Calculated properties

cubic AlF6K3 by r²SCAN → electron density of states mass 0.56 m_e, effective density of conduction states at 300 K 1e+19 per cm³, distance to the next conduction band 2.66 eV, hole mass 9.3 m_e, hole density of states mass 25 m_e, effective density of valence states at 300 K 3.1e+21 per cm³
Y2ReC2 [Pnma] by r²SCAN (remark: metallic, and in good metals electrons carry most of the heat) → bulk over shear modulus 1.64, longitudinal sound speed 5.45 km/s, transverse sound speed 3.16 km/s, mean sound speed 3.51 km/s, Debye temperature 409 K, minimum lattice thermal conductivity 1.0 W/(m K)
rhombohedral Al6B3H4Mg3NaO31Si6 [R3m] by HSE → theoretical least direct gap 7.01 eV, theoretical band gap with spin-orbit coupling 6.80 eV
orthorhombic Cu3Pd2Sr3 [Cmcm] by r²SCAN → permittivity at 633 nm (ε1) -2.3, permittivity at 633 nm (ε2) 11
monoclinic Cu2HfSe2Te [C2/m] by r²SCAN → electron density of states mass 1.4 m_e, effective density of conduction states at 300 K 4e+19 per cm³, distance to the next conduction band 0.43 eV, hole mass 0.60 m_e, hole density of states mass 0.96 m_e, effective density of valence states at 300 K 2.3e+19 per cm³
orthorhombic O5SiY2 [Pnma] by r²SCAN + spin-orbit coupling → r2SCAN gap with the coupling 5.00 eV; vs experiment: O5SiY2 (C2/c): optical gap = 6.69 eV (8 K)
SrRhGa3 [I4mm] by r²SCAN (remark: metallic, and in good metals electrons carry most of the heat) → electronic thermal conductivity by Wiedemann Franz at 300 K 26 W/(m K), bulk over shear modulus 2.51, longitudinal sound speed 4.13 km/s, transverse sound speed 2.11 km/s, mean sound speed 2.36 km/s, Debye temperature 258 K, minimum lattice thermal conductivity 0.63 W/(m K)
monoclinic Au2FeO6Sc [C2/c] by r²SCAN+U → field gradient Vzz (Fe) -12.0 ×10²¹ V/m², field gradient's asymmetry (Fe) 0.68, field gradient Vzz (Sc) 8.96 ×10²¹ V/m², field gradient's asymmetry (Sc) 0.15, quadrupole coupling size (Sc) 47.7 MHz, highest NQR line (Sc) 10.2 MHz